compound & space group & case & experiment & method & remark & result \\
\hline
uncovered (110) face of tungsten & - & Br atom (in Br4Hf; bonded to Hf, and to 3 W of the surface; one of 2 alike) of reacted HfBr4 (split into Br2Hf (on W) and 2 × Br (on W)), coverage 0.88 per nm² & - & r2SCAN ΔSCF on r2SCAN+rVV10 geometries & not checked against measurements; other products may be lower & Br 3d5/2 BE shift (after adding the work function of the surface without adsorbates, reference: Br attached to Hf in HfBr4 vapor) -1.29 eV; ΔBE_initial(Br 3d5/2) vs. Br bonded to Hf in HfBr4(g), with Φ of the adsorbate-free surface added 1.52 eV; final-state term of ΔBE(Br 3d5/2) vs. Br bonded to Hf in gas-phase HfBr4, after adding the work function Φ of the adsorbate-free surface -2.81 eV \\
amorphous HfO2 film surface with an areal OH density of 6.7/nm² & - & reaction O-H* + Hf(NMe2)4 → O-Hf(NMe2)3* + HNMe2 (Hf(NMe2)4 = tetrakis(dimethylamido)hafnium) at a full inhibitor layer of pyrrole (bound by pyrrole + OH* → C4H4N* + H2O; 3.3 per nm²), 1.19 nm² cell & - & HSE06-D3(BJ)//r2SCAN+rVV10 & not checked against measurements; an unconfirmed saddle; one patch of a glass that a learned potential made & transition-state energy relative to the separated reactants -0.15 eV; ETS − EIS, with the adsorbed state as initial state (IS) 0.95 eV; change in transition-state energy on inhibition, inhibited minus uninhibited, most favourable site on each surface 1.90 eV \\
one Mg interstitial in FSG (SiOF) with 7% F & - & Fermi level at mid-gap & - & HSE06 on r2SCAN geometries & not checked against measurements; the glass is a bond-switching model & thermodynamically stable charge state 2 e \\
reaction MoO(acac)2(OH)* → MoO2(acac)2* + H* on Mo(321) & - & acac: acetylacetonate & - & rev-vdW-DF2 & - & O–H distance in the transition state, breaking bond 1.28 angstrom; magnitude of the TS imaginary frequency with the slab atoms held fixed 1419 cm-1; q_Bader(ads) at the TS -3.16 e; zero-point vibrational energy correction to the forward reaction barrier -0.08 eV \\
an antiparallel bilayer of SnSe2 sliding from AbC AcB to AbC BaC stacking & - & under a vertical pressure of 4 GPa, sites lettered from the bottom, anions in capitals & - & optB86b-vdW & not checked against measurements; sensitive to the choice of valence shells & potential energy barrier for sliding one layer over the other 69.62 meV per unit cell; energy barrier per unit area for interlayer sliding 5.477 meV Å⁻²; max. interlayer shear stress 1239 MPa \\
Magnéli phase V4O7 & - & - & volume 9.82 Å³/atom (diffraction) & rev-vdW-DF2 & open d shells are described poorly without a U & V/N 10.0 Å3/atom \\
Si3N4 & - & primary N recoil, β-Si3N4 structure, off the threefold axes, bonded to 3 Si, 182-atom cell at 0 K, kicked along [-0.17 0.03 0.14 1], 56° from pointing at a bonded neighbour, on a line that passes 1.4 Å from the Si atom 1.0 Å ahead & - & r2SCAN molecular dynamics & - & maximum excursion d_max of the primary knock-on atom (PKA) following a recoil of 11.9 eV 2.11 angstrom; maximum excursion d_max of the primary knock-on atom (PKA) following a recoil of 14.3 eV 2.73 angstrom; maximum excursion d_max of the primary knock-on atom (PKA) following a recoil of 17.2 eV 3.09 angstrom; maximum excursion d_max of the primary knock-on atom (PKA) following a recoil of 18.8 eV 3.33 angstrom; maximum excursion d_max of the primary knock-on atom (PKA) following a recoil of 20.6 eV 4.92 angstrom \\
gaseous AsHBr2 & - & name: dibromoarsine & - & ωB97M-V//ωB97X-D3(BJ) & - & ΔE_relax (cation, neutral geometry → cation geometry) -0.32 eV; E(anion, optimized) − E(anion, neutral geometry) -1.51 eV \\
the gas-phase dissociative ionization e⁻ + TaF3(OH) → TaF3⁺ + OH + 2 e⁻ & - & - & - & r2SCAN-D4//ωB97X-D3(BJ) & not checked against measurements & thermodynamic threshold (T = 0 K) 12.90 eV \\
alpha-quartz SiO2 & P3221 & interstitial Mg & - & DFT-HSE06 & a lower state may be missing; the host's gap may be too narrow; this method missed its lab check & E(2+/0) - E_VBM 5.44 eV; E_CBM - E(2+/0) 2.37 eV \\
Σ59 (7-13)[11-2] symmetric tilt grain boundary in CsCl-type RhAl & - & - & - & r2SCAN + Landauer transport & this method missed its lab check on pure metals' clean boundaries; may not be converged & AR 3.74 fΩ m²; average reflection probability R 62.3 %; conductance per area from the Landauer formula 0.1665 ×10¹⁵ S/m² \\
amorphous InGaZnO_x (In/Ga/Zn molar ratio 1/2/1) & - & In atom (neighbours O at 2.03, 2.06, 2.08 and 2.12 Å; nearest metal Zn at 3.11 Å; 2.55 Å from the defect) at an O vacancy (charge +1; the missing O was bonded to 1 In, 1 Ga and 1 Zn; nearest metals Ga at 1.9 Å, Zn at 2.3 Å, In at 2.5 Å, Ga at 3.2 Å and Zn at 3.2 Å) & - & LAK on r2SCAN geometries & not checked against measurements; a learned potential made the glass; the isotropic part lacks core polarization; this form is never the stable one in HSE06 & isotropic hyperfine interaction with the indium-115 nucleus 205 MHz; smallest-magnitude principal value of the ¹¹⁵In hyperfine tensor 200 MHz; ¹¹⁵In hyperfine coupling tensor principal component (intermediate in magnitude) 201 MHz; ¹¹⁵In hyperfine coupling tensor principal component (largest in magnitude) 215 MHz \\
isolated system of one neutral molybdenum atom and one neutral rhodium atom & - & lowest electronic state found, spin-unrestricted & - & scalar-relativistic ωB97M-V & unlike r2SCAN's & N↑ − N↓ at 0.45 Å separation 3; N↑ − N↓ at 0.6 Å separation 3; N↑ − N↓ at 1.8 Å separation 1 \\
aqueous cleavage of the Si-O bond of Si(OCH3)2(CH2OC(O)(CH2CH2CH3))-OCH3 by acid hydrolysis with H3O⁺ & - & 3 further explicit waters, etchant at 1 mol/L, associative path & - & r2SCAN-D4/SMD//B3LYP-D4 & this method missed its lab check; the change with temperature is unreliable; probably too high, as the hydronium must stay beside the bond & base-10 logarithm of the per-bond Eyring rate in s⁻¹ at 80 °C and an etchant concentration of 1 mol L⁻¹ 1.4; base-10 logarithm of the per-bond Eyring rate in s⁻¹ at 160 °C and an etchant concentration of 1 mol L⁻¹ 1.5 \\
monoclinic ZrO2 & - & N interstitial defect (N_i), in its lowest form at each charge & - & DD-r2SCAN & not checked against measurements & E(1+/1-) - E_VBM 2.88 eV; pressure coefficient of the (+1/-1) transition level relative to the valence band maximum 17 meV/GPa; pressure coefficient of the energy separation from the (+1/-1) level up to the CBM -15 meV/GPa \\
isolated system of one neutral rubidium atom and one neutral hafnium atom & - & lowest electronic state found, classical scattering by the repulsive part of the potential, by centre-of-mass energy & - & scalar-relativistic MP2 & not checked against measurements & diffusion cross section at 100 eV 5.12 Å²; diffusion cross section at 300 eV 3.21 Å²; diffusion cross section at 1000 eV 1.79 Å²; diffusion cross section at 3000 eV 0.995 Å² \\